HSE06 gives Bi1 F1 Pb1 S2 [P4/nmm] a calculated E_g of 1.5 eV.

PBE gives Re2 W1 [P6/mmm] a calculated E_g of 0.0 eV.

HSE06 gives Cu3TaSeS3 [R3m] a calculated E_g of 1.9 eV.

HSE06 gives Ba1 H1 I1 [P4/nmm] a calculated E_g of 3.6 eV.

PBE predicts that Lu2Ti2BS3 [P-3m1] has a calculated E_g of 0.0 eV.

HSE06 gives CuP2 [P21/c] a calculated E_g of 1.5 eV. In experiments on it, the band gap is 1.55 eV (optical absorption edge at room temperature).

HSE06 gives Cs1 Cu3 S4 Ti1 [P-43m] a calculated E_g of 2.6 eV.

r2SCAN gives Au3 Rb1 Tl1 [Cmcm] a calculated E_g of 0.0 eV.

HSEsol predicts that K1 S2 Tl1 [I-4m2] has a calculated E_g of 1.7 eV.

r2SCAN predicts that Rb2NaOsO6 [Imm2] has a calculated E_g of 1.4 eV.

HSE06 predicts that CaYReH6 [F-43m] has a calculated E_g of 3.0 eV.

HSE06 predicts that Ba2 H6 Na1 Re1 [Fm-3m] has a calculated E_g of 2.0 eV.

rev-vdW-DF2 predicts that 1T-TaSe2 has a calculated E_g of 0.0 eV. Experimentally, TaSe2 (phase not stated) has a band gap of 0 eV (a metal, no gap).

r2SCAN gives Zr3B2S2 [P-6m2] a calculated E_g of 0.0 eV.

HSE06 gives Ba2 H2 O1 [P-3m1] a calculated E_g of 3.4 eV.

HSE06 predicts that Cd1 Ir3 S5 Sb3 [R3] has a calculated E_g of 0.0 eV.